(010)-oriented orthorhombic ordered Ge₀.₅Si₀.₅O₂ surface (Cmmm, orthorhombic), 6.1 Å thick film
functional: DFT (LDA)
ionization potential: 8.12 eV

(112̄0)-oriented trigonal ordered Mg₀.₅Cd₀.₂₅Zn₀.₂₅O surface (P3m1, trigonal), 5.1 Å thick film
functional: SCAN
ionization potential: 5.79 eV

(110)-oriented chalcopyrite CuInSe₂ surface (I4̄2d, tetragonal), 8.2 Å thick film
functional: DFT (LDA)
ionization potential: 5.33 eV
experimental value: CuInSe2 (I-42d): ionisation energy 5.65 eV (single crystal, (011) face, photoelectron spectroscopy)

(112̄0)-oriented rhombohedral BeGeAs₂ surface (R3m, rhombohedral), 7.6 Å thick film
functional: DFT (r2SCAN)
ionization potential: 5.17 eV

(0001)-oriented beta-Si₃N₄ surface, 7.3 Å thick film
functional: r2SCAN+D3(BJ)
ionization potential: 5.95 eV

HfZrO4 (P21), (001) surface, 15.6 Å film
functional: WC
ionization potential: 4.25 eV

3R-WS₂ (R3m, rhombohedral), isolated sheet, 3L
functional: r2SCAN+D3(BJ)
remark: doubtful
ionization potential: 5.27 eV
experimental value: WS2 (R3m): ionisation energy 5.74 eV (film, 1 layer)

(110)-oriented orthorhombic HfGeTe₄ surface (Cmc2₁, orthorhombic), 11.5 Å thick film
functional: DFT (PBEsol)
ionization potential: 4.79 eV

WMoSe3S, sheet
functional: DFT (PBEsol)
remark: doubtful
ionization potential: 5.22 eV

(112̄0)-oriented rhombohedral ordered AlP₀.₂₅As₀.₅Sb₀.₂₅ surface (R3m, rhombohedral), 10.2 Å thick film
functional: HSEsol
ionization potential: 5.45 eV

(010)-oriented monoclinic ordered Hf₀.₅Ti₀.₅O₂ surface (P2₁/m, monoclinic), 7.7 Å thick film
functional: optB88-vdW
ionization potential: 7.70 eV

(100)-oriented orthorhombic GeHfO₄ surface (Cmmm, orthorhombic), 6.6 Å thick film
functional: WC
ionization potential: 8.11 eV